Simulation summary

We ran DFT (r2SCAN) on Cu2TlSe2 (space group I4/mmm, tetragonal) and found that its cell parameter a is 3.857 angstrom, its unit-cell edge length c is 14.29 angstrom, its mass per unit volume is 7.645 g/cm3 and its mean NN distance is 2.645 angstrom. In the lab, it shows a = 3.857, c = 14.038 Å. When MgCd3SSe3 (space group P3m1, trigonal) ((0001) in-plane biaxial strain of -1.5%) is calculated with hybrid DFT (HSE06), the cell parameter a is 4.207 angstrom, the unit-cell edge length c is 14.08 angstrom, the mass per unit volume is 4.851 g/cm3, the mean NN distance is 2.577 angstrom, the minimum distance from S to its nearest neighbors is 2.545 angstrom and the d_max from S to its first coordination shell is 2.563 angstrom. We ran DFT (r2SCAN) on Ti4RuFe3 (space group I4/mmm) (at 6 GPa) and found that its cell parameter a is 4.171 angstrom, its unit-cell edge length c is 23.62 angstrom, its mass per unit volume is 7.437 g/cm3, its mean NN distance is 2.545 angstrom, its minimum distance from Ru to its nearest neighbors is 2.569 angstrom and its d_max from Ru to its first coordination shell is 2.571 angstrom. When Fe3Pt12Al (space group P4/mmm, tetragonal) is calculated with DFT (PBEsol), the cell parameter a is 3.869 angstrom, the unit-cell edge length c is 15.37 angstrom, the mass per unit volume is 18.29 g/cm3, the mean NN distance is 2.718 angstrom, the minimum distance from Fe to its nearest neighbors is 2.711 angstrom and the d_max from Fe to its first coordination shell is 2.736 angstrom. When Ba3SnO4 (space group Amm2, orthorhombic) is calculated with hybrid DFT (HSE06) (remark: doubtful: two programs disagree under PBEsol), the cell parameter a is 5.236 angstrom. When Fe2Pd12ZnHg (space group I4/mmm, tetragonal) (FM ordering) is calculated with DFT (PBEsol), the cell parameter a is 5.486 angstrom, the unit-cell edge length c is 15.40 angstrom, the mass per unit volume is 11.86 g/cm3 and the mean NN distance is 2.689 angstrom. When AgFeP (space group P4/nmm, tetragonal) (P = 1.5 GPa) is calculated with DFT (r2SCAN), the cell parameter a is 3.730 angstrom, the unit-cell edge length c is 5.891 angstrom, the mass per unit volume is 7.889 g/cm3, the mean NN distance is 2.299 angstrom and the average distance from the Ag site to its 18 nearest neighbors is 3.102 angstrom. We ran DFT (r2SCAN) on Pb2Sn3HgTe6 (space group C2/m) (-1.6% uniaxial strain along [010]) and found that its cell parameter a is 19.89 angstrom, its b-axis lattice constant is 4.446 angstrom, its unit-cell edge length c is 9.022 angstrom, its mass per unit volume is 7.422 g/cm3, its mean NN distance is 3.139 angstrom and its minimum distance from Hg to its nearest neighbors is 3.137 angstrom. When CoGaAl2 (space group Cmcm, orthorhombic) ((010) in-plane biaxial strain of -3%) is calculated with DFT (r2SCAN), the cell parameter a is 2.938 angstrom, the b-axis lattice constant is 9.380 angstrom, the unit-cell edge length c is 7.710 angstrom, the mass per unit volume is 5.709 g/cm3, the mean NN distance is 2.420 angstrom and the minimum distance from Al to its nearest neighbors is 2.397 angstrom. When SrCuTeO6 (space group P-31c, trigonal) ((0001) in-plane biaxial strain of +1.6%) is calculated with DFT (r2SCAN), the cell parameter a is 5.183 angstrom, the unit-cell edge length c is 10.66 angstrom, the mass per unit volume is 5.018 g/cm3, the mean NN distance is 1.999 angstrom, the minimum distance from Te to its nearest neighbors is 1.927 angstrom and the d_max from Te to its first coordination shell is 1.927 angstrom. We ran DFT (r2SCAN) on NbW8 (space group I4/mmm) (-1.5% biaxial strain in the (001) plane) and found that its cell parameter a is 9.414 angstrom, its unit-cell edge length c is 3.221 angstrom, its mass per unit volume is 18.19 g/cm3, its mean NN distance is 2.724 angstrom, its minimum distance from W to its nearest neighbors is 2.706 angstrom and its d_max from W to its first coordination shell is 2.759 angstrom. When Cd3Zn5S6Te2 (space group P3m1) (+0.8% biaxial strain in the (0001) plane) is calculated with hybrid DFT (HSE06), the cell parameter a is 4.120 angstrom, the unit-cell edge length c is 26.61 angstrom, the mass per unit volume is 4.718 g/cm3, the mean NN distance is 2.438 angstrom, the minimum distance from Te to its nearest neighbors is 2.593 angstrom and the d_max from Te to its first coordination shell is 2.819 angstrom. We ran hybrid DFT (HSE06) on ZnWO4 (space group P2/c) and found that its cell parameter a is 4.704 angstrom, its b-axis lattice constant is 5.747 angstrom, its unit-cell edge length c is 4.928 angstrom, its mass per unit volume is 7.809 g/cm3 and its mean NN distance is 1.870 angstrom. In the lab, it shows a = 4.68, b = 5.712, c = 4.933 Å (wolframite, powder x-ray diffraction, on the paper's own axes) and a density of 7.87 g/cm³. We ran DFT (r2SCAN) on YPd5Se (space group P4/mmm, tetragonal) (uniaxial strain ε = +3% along [001]) and found that its cell parameter a is 4.078 angstrom, its unit-cell edge length c is 7.355 angstrom, its mass per unit volume is 9.504 g/cm3, its mean NN distance is 2.669 angstrom, its minimum distance from Pd to its nearest neighbors is 2.584 angstrom and its d_max from Pd to its first coordination shell is 2.920 angstrom. When MoCo2Ti (space group I4/mmm) (at 10 GPa) is calculated with DFT (r2SCAN), the cell parameter a is 3.743 angstrom, the unit-cell edge length c is 6.971 angstrom, the mass per unit volume is 8.898 g/cm3, the mean NN distance is 2.557 angstrom and the shortest Mo–X distance (X any atom) is 2.557 angstrom. We ran DFT (PBEsol) on NbCo2 (space group P63/mmc, hexagonal) (uniaxial strain ε = -0.5% along [0001]) and found that its cell parameter a is 4.719 angstrom, its unit-cell edge length c is 7.613 angstrom, its mass per unit volume is 9.537 g/cm3, its mean NN distance is 2.474 angstrom, its minimum distance from Co to its nearest neighbors is 2.333 angstrom and its d_max from Co to its first coordination shell is 2.385 angstrom. When C2HgN2O2 (space group Cmce, orthorhombic) (P = 3 GPa) is calculated with HSE06+D3, the cell parameter a is 5.343 angstrom, the b-axis lattice constant is 10.79 angstrom, the unit-cell edge length c is 6.701 angstrom, the mass per unit volume is 4.894 g/cm3, the mean NN distance is 1.300 angstrom and the minimum distance from Hg to its nearest neighbors is 2.022 angstrom. Experimentally, C2HgN2O2 (fulminate, Cmce) at ambient pressure has a density of 4.42 g/cm³. Experimentally, C2HgN2O2 (Cmce) has a = 5.47, b = 10.376, c = 7.7 Å (295 K, X-ray diffraction, on the paper's own axes). We ran DFT (r2SCAN) on CaF2-type platinum dialuminide and found that its cell parameter a is 5.901 angstrom, its mass per unit volume is 8.050 g/cm3, its mean NN distance is 2.555 angstrom, its minimum distance from Pt to its nearest neighbors is 2.555 angstrom and its d_max from Pt to its first coordination shell is 2.555 angstrom. When PtAl2 (Fm-3m) is measured, a = 5.92 Å (cF12) and the density is 7.963 g/cm³ (X-ray). When Ba5SnS6 (space group C2/m, monoclinic) ((100) in-plane biaxial strain of -1.5%) is calculated with hybrid DFT (HSE06), the cell parameter a is 7.823 angstrom, the b-axis lattice constant is 13.21 angstrom, the unit-cell edge length c is 7.617 angstrom, the mass per unit volume is 4.453 g/cm3, the mean NN distance is 3.086 angstrom and the minimum distance from Ba to its nearest neighbors is 3.126 angstrom. When SrPbGeSe4 (space group Ama2) is calculated with DFT (r2SCAN), the cell parameter a is 10.48 angstrom, the b-axis lattice constant is 10.47 angstrom, the unit-cell edge length c is 7.460 angstrom, the mass per unit volume is 5.545 g/cm3, the mean NN distance is 2.547 angstrom and the minimum distance from Se to its nearest neighbors is 2.364 angstrom. When In2Al3N3P2 (space group R3m) (-1.5% uniaxial strain along [0001]) is calculated with DFT (r2SCAN), the cell parameter a is 3.530 angstrom, the unit-cell edge length c is 44.05 angstrom, the mass per unit volume is 4.344 g/cm3, the mean NN distance is 2.058 angstrom, the minimum distance from N to its nearest neighbors is 1.873 angstrom and the d_max from N to its first coordination shell is 2.167 angstrom. We ran DFT (r2SCAN) on WRu6Ti5 (space group Cmmm) and found that its cell parameter a is 4.343 angstrom, its b-axis lattice constant is 13.03 angstrom, its unit-cell edge length c is 6.138 angstrom, its mass per unit volume is 9.849 g/cm3 and its mean NN distance is 2.655 angstrom. We ran DFT (r2SCAN) on Hg4Mg2SeTe5 (space group Cm, monoclinic) and found that its cell parameter a is 15.12 angstrom, its b-axis lattice constant is 4.587 angstrom, its unit-cell edge length c is 12.87 angstrom, its mass per unit volume is 6.434 g/cm3, its mean NN distance is 2.766 angstrom and its conventional unit-cell parameter β is 114.9 deg. We ran DFT (PBEsol) on Ba6Re2N6O (space group R-3) (+0.8% biaxial strain in the (0001) plane) and found that its cell parameter a is 8.115 angstrom, its unit-cell edge length c is 16.98 angstrom, its mass per unit volume is 6.669 g/cm3, its mean NN distance is 2.225 angstrom, its minimum distance from N to its nearest neighbors is 1.812 angstrom and its d_max from N to its first coordination shell is 1.812 angstrom.